DFT results

formula & symmetry & functional & remark & ΔH_f [eV/atom] & experimental value \\
\hline
InBSb2 & P-4m2 & HSE06 & doubtful: it includes the strain energy of another functional's geometry & 0.33 & - \\
CaAlLaAg & P4mm & BEEF-vdW & - & -0.29 & - \\
Fe3PbSn2 & P6/mmm & PBEsol & not the ground state & 0.07 & - \\
LaCuOS & P4/nmm & r2SCAN & - & -2.28 & - \\
RuGa2 & Fddd & MS1 & - & -0.48 & formation enthalpy -123 kJ/mol (give or take 0.017, by direct synthesis calorimetry) \\
Zr6RhSn & Pm-3 & HSE06 & - & -0.37 & - \\
In2Ga2AsSb3 & Pmm2 & rev-vdW-DF2 & doubtful: it includes the strain energy of another functional's geometry & -0.10 & - \\
PbMg4Te2Se3 & Cm & r2SCAN & - & -1.09 & - \\